Calculated properties

- cubic SrZrO3 (space group Pm-3m): TASK theoretical Eg,dir^TASK − Eg,fund^TASK 0.25 eV
- ZrVSi (space group P4/nmm): r2SCAN mean atomic volume 16 Å³ per atom; vs expt.: volume = 16.41 Å³/atom (diffraction)